Sc2CoIr5B2 (P4/mbm): calculated and measured properties

Net moment. Calculations give 0.048 μB/atom with r2SCAN and 0.293 μB/atom with PBE. Experiment gives 0.12 μB (saturation moment per atom, polycrystal, Faraday balance).

Lattice constant c. Calculations give 3.036 Å with PBE. Measurements give 3.031 Å (Ti3Co5B2 type, 298 K).

Lattice constant a. Calculations give 9.394 Å with PBE. Measurements give 9.303 Å (Ti3Co5B2 type, 298 K).